Calculated properties

When the (0001) facet of Pt2Se3 (space group R-3m, rhombohedral) is calculated with r2SCAN+rVV10, the WF is 5.18 eV.
We ran DFT-r2SCAN on the (101) facet of Al6Os2Ni3 (space group Immm, orthorhombic) (treated as non-magnetic) and found that its WF is 4.33 eV.
We ran DFT-PBEsol on the (11-20) facet of Ga2NiCoGe (space group P3m1, trigonal) (treated as non-magnetic) and found that its WF is 4.79 eV.
When the (100) surface of Hf4AsN4Te (space group Pmma) is calculated with DFT-r2SCAN, the WF is 4.64 eV.
We ran DFT-r2SCAN on the (0001) facet of CuCo2Te (space group P-3m1, trigonal) and found that its WF is 4.40 eV.
When the (001) facet of V2ThAc2N6 (space group I4/mmm, tetragonal) is calculated with DFT-r2SCAN, the WF is 1.90 eV.
We ran DFT-r2SCAN on the (01-11) surface of Fe7Co2 (space group P-3m1) and found that its WF is 3.89 eV.
We ran DFT-r2SCAN on the (100) facet of CoLaSi (space group P213, cubic) (treated as non-magnetic) and found that its WF is 3.23 eV. Experimentally, CoLaSi (P4/nmm) has a work function of 2.7 eV.
We ran DFT-r2SCAN on the (104) facet of ordered Ta0.75Nb0.25Re (space group I4/mmm, tetragonal) and found that its WF is 4.10 eV.
We ran DFT-r2SCAN on the (312) facet of PtHo2 (space group I4/mcm, tetragonal) (terminated at a different atomic plane) and found that its WF is 3.07 eV.
When the (100) surface of TaFeSi2 (space group Pbam) is calculated with DFT-r2SCAN, the WF is 4.23 eV.
When the (130) surface of BaSc3O5 (space group Cmcm) is calculated with DFT-r2SCAN, the WF is 2.27 eV.